At the DFT-LDA level, CoNb₄Te₄ in I4/m shows a density of 8.33 g/cm³ and an energy above competing phases of 129 meV/atom.

At the r2SCAN meta-GGA level, KHg₂InS₄ in I222 shows a magnetic moment of 0.00 μB per atom.

At the r2SCAN+U level, CuTa₈Mo₇O₃₂ in Fmmm (remark: the magnetic order is undecided) shows a largest atomic moment of 1.74 μB and a magnetisation of 0.06 T.

At the r2SCAN+D4 level, Hg₂OCl₂ in P2₁/c shows a density of 7.28 g/cm³ and an energy above competing phases of 41 meV/atom.

At the r2SCAN+rVV10 level, CsTa₆Te₁₂ in P1̄ shows a shear modulus of 11 GPa and a Young's modulus of 28 GPa.

At the revTPSS level, Hf₃Ga₂B₄ in P3̄m1 shows a density of 10.38 g/cm³ and a states at Fermi level of 0.46 per eV per atom.

According to r2SCAN+rVV10, wurtz-stannite Ag₂CdGeS₄ has a bulk modulus of 62 GPa.

At the r2SCAN+U+rVV10 level, Fe₉Si₁₃O₂₉(OH)₉N in P1 (remark: the magnetic order is undecided) shows a magnetic moment of 0.51 μB per atom.

At the r2SCAN+rVV10 level, Rb₃Rh₉In₃Sn₈ in P6̄m2 shows a magnetic moment of 0.00 μB per atom.

According to r2SCAN meta-GGA, Pr₄O₅Te in P3̄m1 has a formation energy of -3.31 eV per atom.

At the r2SCAN+rVV10 level, Ca₇Mg₂Sb₂Te₆ in R3̄m shows a density of 4.16 g/cm³, an energy above competing phases of 198 meV/atom and a cohesive energy of 3.76 eV/atom.

At the r2SCAN meta-GGA level, Ta35MoN18 in Cm shows a shear modulus of 157 GPa and a Young's modulus of 401 GPa.

According to r2SCAN meta-GGA, NbV₂S₄ in P2₁/m has a largest atomic moment of 1.72 μB, a magnetisation of 0.00 T, a size of the spin polarisation at Fermi level of 0.00 % and a lead of parallel spins over the best other order of -125 meV per magnetic atom.

According to r2SCAN meta-GGA, a neutral N vacancy in Zr2ZnN in P63/mmc (N-rich) has a formation energy of 4.62 eV.

At the r2SCAN+rVV10 level, CdBeTe₂(3 0 2) surface in P4₁2₁2 shows a surface energy of 0.36 J/m².

At the r2SCAN meta-GGA level, Mg3Cr2F12 in P21/c shows a density of 3.46 g/cm³, an energy above competing phases of 36 meV/atom and a cohesive energy of 4.79 eV/atom.

At the a hybrid's calculation of manganese's light (HSE06 ΔSCF on r2SCAN+U's structure, scaled to measurement) level, Mg3ZnO4 in I4/mmm (ion: Mn2+, site: Mg) shows an energy of Mn²⁺'s emission of 1.68 eV.

At the r2SCAN meta-GGA level, PbBiVO₅ in P1̄ (elements: metals) shows an energy of the cheapest swap of two unlike atoms of 0.19 eV.

At the rev-vdW-DF2 level, L-SbOF in Pnma shows a formation energy of -1.83 eV per atom.

At the r2SCAN meta-GGA level, KBa₂HfTaO₇ in P4/mmm shows a formation energy of -3.24 eV per atom.

According to RPBE, Ta₂Mo₁₆H₃Te₂₄(0 0 1) surface in P1̄ has an adsorption energy of O by RPBE of -0.58 eV, an adsorption energy of C by RPBE of 3.48 eV and an adsorption energy of C less that of O by RPBE of 4.05 eV.

According to r2SCAN meta-GGA, Mn2FeAl in Imm2 has a shear modulus of 77 GPa and a Young's modulus of 186 GPa.

According to r2SCAN meta-GGA, magnetoplumbite-type PbAl₁₂O₁₉ has a magnetic moment of 0.00 μB per atom.

At the HSE06 hybrid DFT level, Ca₂Sb in I4/mmm shows a computed band gap of 0.43 eV.

At the HSE06+D3 level, LiAlSn2S4 in P21 shows a volume of 21.8 Å³ per atom.

According to r2SCAN meta-GGA, PaCo₂Si₂ in I4/mmm has a density of 9.15 g/cm³, an energy above competing phases of -94 meV/atom, a cohesive energy of 5.75 eV/atom and a states at Fermi level of 0.49 per eV per atom.

At the the study of doping limits (r2SCAN, against HSE06's band edges) level, Na₂Sb₂HTe₂O₁₂F in Imm2 shows a p-type doping limit above the valence-band top of 2.14 eV and a n-type doping limit below the conduction-band bottom of -0.34 eV.

At the HSE06+D3 level, NbS3-I in P-1 shows a magnetic moment of 0.00 μB per atom.

At the DFT-LDA level, Nb₄AuC₃ in P6₃/mmc shows a density of 9.95 g/cm³, an energy above competing phases of 41 meV/atom and a states at Fermi level of 0.49 per eV per atom.

According to r2SCAN+rVV10, Th₅Ag₂Sb(1 1 2) surface in I4/mcm has a surface energy of 1.29 J/m².

At the r2SCAN meta-GGA level, CsRa₃TaO₆ in R3̄c shows a shear modulus of 26 GPa and a Young's modulus of 66 GPa.

According to r2SCAN meta-GGA, Ba₄WO₇(1 0 0) surface in C2/c has an ionization energy of 3.09 eV.